Calculated properties

When Mg2AsP7 (space group P1) is calculated with r2SCAN meta-GGA (remark: without LO-TO splitting), the maximum zone-center phonon frequency (no LO-TO splitting) is 481 cm-1.
When Th2NAsO (space group P3m1) (+0.5% biaxial strain in the (0001) plane) is calculated with DFT (PBEsol) (remark: without LO-TO splitting), the maximum zone-center phonon frequency (no LO-TO splitting) is 486 cm-1.
We ran r2SCAN meta-GGA on wurtzite ZnSe ((10-10) in-plane biaxial strain of -4.5%, no out-of-plane cell relaxation) (remark: without LO-TO splitting) and found that its maximum zone-center phonon frequency (no LO-TO splitting) is 255 cm-1. Measurements on unstrained ZnSe (zinc blende, F-43m) find a highest zone-centre phonon of 205 cm⁻¹ (powder, 300 K, Raman scattering).
We ran BEEF-vdW on monoclinic Bi1 In2 La1 Te4 (space group P2/m) ((001) in-plane biaxial strain of +3.6%, no out-of-plane cell relaxation) (remark: doubtful: differences from other cells or methods may come from unequal k-meshes, smearings or other settings; without LO-TO splitting) and found that its maximum zone-center phonon frequency (no LO-TO splitting) is 119 cm-1.
When tetragonal F2 Rb1 (space group I4/mmm) (in the unit cell of CsF₂) is calculated with PET-OMat-S (machine-learned potential) (remark: doubtful: it relaxed to a cell whose proportions differ from the given one's by over 8%; without LO-TO splitting), the maximum zone-center phonon frequency (no LO-TO splitting) is 423 cm-1.
When trigonal Al2 Ga1 N3 (space group P-3m1) is calculated with DFT (PBEsol) (remark: without LO-TO splitting), the maximum zone-center phonon frequency (no LO-TO splitting) is 762 cm-1.
We ran DFT (PBEsol) on tetragonal Tl2 Zn1 (space group I4/mcm) (remark: without LO-TO splitting) and found that its maximum zone-center phonon frequency (no LO-TO splitting) is 154 cm-1.
We ran PET-MAD-S 1.6 (machine-learned potential) on monoclinic ordered AcLuTe₂.₅S₀.₅ (space group Cm) (-1.6% equibiaxial strain in (010)) (remark: without LO-TO splitting) and found that its maximum zone-center phonon frequency (no LO-TO splitting) is 215 cm-1.
We ran DFT (PBEsol) on tetragonal Ca1 Pt2 Sn1 Zr1 (space group I-4m2) (remark: without LO-TO splitting) and found that its maximum zone-center phonon frequency (no LO-TO splitting) is 218 cm-1.
We ran r2SCAN meta-GGA on HgPbF6 (space group R-3) (remark: without LO-TO splitting) and found that its maximum zone-center phonon frequency (no LO-TO splitting) is 520 cm-1.
When monoclinic Au4 Mn1 Zr1 (space group C2/m) is calculated with DFT (PBEsol) (remark: without LO-TO splitting), the maximum zone-center phonon frequency (no LO-TO splitting) is 202 cm-1.
We ran r2SCAN meta-GGA on rhombohedral Be3 Mg1 S2 Se2 (space group R3m) (remark: without LO-TO splitting) and found that its maximum zone-center phonon frequency (no LO-TO splitting) is 618 cm-1.
We ran DFT (PBEsol) on tetragonal Hf1 In1 Ru2 (space group P4/mmm) (remark: without LO-TO splitting) and found that its maximum zone-center phonon frequency (no LO-TO splitting) is 236 cm-1.
We ran HSE06 hybrid DFT on rhombohedral Al1 Ba1 Ni1 Pd1 (space group R3m) (remark: without LO-TO splitting) and found that its maximum zone-center phonon frequency (no LO-TO splitting) is 290 cm-1.
We ran DFT (PBEsol) on hexagonal Al3 Ru1 Sn2 Ti3 (space group P-62m) (remark: without LO-TO splitting) and found that its maximum zone-center phonon frequency (no LO-TO splitting) is 381 cm-1.
We ran DFT (PBEsol) on rhombohedral Cd1 Pb3 Se3 Te1 (space group R3m) (remark: without LO-TO splitting) and found that its maximum zone-center phonon frequency (no LO-TO splitting) is 147 cm-1.
When tetragonal Bi2 O2 Te1 (space group I4/mmm) ((110) in-plane biaxial strain of +1.6%, no out-of-plane cell relaxation) is calculated with HSE06 hybrid DFT (remark: without LO-TO splitting), the maximum zone-center phonon frequency (no LO-TO splitting) is 394 cm-1.
We ran r2SCAN meta-GGA on In4Ga3N3As4 (space group R3m) (remark: without LO-TO splitting) and found that its maximum zone-center phonon frequency (no LO-TO splitting) is 612 cm-1.
When Zn4SSe2Te (space group Pmm2) (+1.2% shear strain between [100] and [010]) is calculated with r2SCAN meta-GGA (remark: without LO-TO splitting), the maximum zone-center phonon frequency (no LO-TO splitting) is 288 cm-1.
When monoclinic Ag1 Ga1 Te3 Zn1 (space group Cm) is calculated with PET-MAD-S 1.6 (machine-learned potential) (remark: without LO-TO splitting), the maximum zone-center phonon frequency (no LO-TO splitting) is 206 cm-1.
We ran optB88-vdW on monoclinic Se2 Te1 (space group C2) (remark: doubtful: it relaxed to a cell whose proportions differ from the given one's by over 8%; without LO-TO splitting) and found that its maximum zone-center phonon frequency (no LO-TO splitting) is 175 cm-1.
We ran DFT (PBEsol) on GaIn4As3Sb2 (space group R3m) (remark: without LO-TO splitting) and found that its maximum zone-center phonon frequency (no LO-TO splitting) is 241 cm-1.
When Ta3NbRh4 (space group I4/mmm) is calculated with r2SCAN meta-GGA (remark: without LO-TO splitting), the maximum zone-center phonon frequency (no LO-TO splitting) is 230 cm-1.
When hexagonal As1 Au1 Ca1 (space group P-6m2) (uniaxial strain ε = +1.5% along [1-100]) is calculated with DFT (PBEsol) (remark: without LO-TO splitting), the maximum zone-center phonon frequency (no LO-TO splitting) is 192 cm-1.